First-principles data

compound	symmetry	system	functional	remark	result	experiment
rock-salt NaF	Fm-3m	+1% uniaxial strain along [110]	PBE	-	computed energy band gap 6.07 eV	unstrained NaF (Fm-3m): band gap 11.5 eV (approximate)
MoS2	-	sheet, -1.5% uniaxial strain along a shortest lattice vector	REBO (force field)	-	lowest q = 0 optical phonon frequency ν<sub>opt</sub> (minus sign if imaginary) 282.3 1/cm	-
FeCoPdNi	Pmm2, No. 25	lattice fixed to that of FePtPdNi	PBEsol	-	computed energy band gap 0.00 eV	-
low cristobalite (SiO<sub>2</sub>)	-	at p = 1.5 GPa	Vashishta (force field)	without LO-TO splitting	ω<sub>max</sub>(Γ) 619 1/cm	SiO2 (P41212) at ambient pressure: highest zone-centre phonon 1196 cm⁻¹ (powder, infrared spectroscopy)
PtCu<sub>2</sub>	C2/m, No. 12	lattice fixed to that of PtNi<sub>2</sub>	LDA	-	near-Fermi-level density of states (DOS, window half-width ≈ 0.2 eV) 0.445 states/eV per atom	-
BaSrHfTiO6	Pmm2	-3% biaxial strain in the (001) plane	LDA	-	length of lattice vector a 5.457 Å; unit-cell parameter b 5.461 Å; cell parameter along the c axis 4.177 Å; mass density 7.301 g/cm^3; nearest-neighbor distance averaged over all atoms 2.055 Å; shortest center-to-vertex distance in the Hf coordination polyhedron 1.997 Å	-
YNdO<sub>3</sub>	P3m1, No. 156	-	PBE	-	magnetic moment 0.60 μB per atom	-
MgCd<sub>2</sub>	C2/m, No. 12	-	PBEsol	-	length of lattice vector a 11.38 Å; unit-cell parameter b 3.118 Å; cell parameter along the c axis 7.275 Å; mass density 6.708 g/cm^3; nearest-neighbor distance averaged over all atoms 3.022 Å; β (conventional cell) 107.1 degrees	-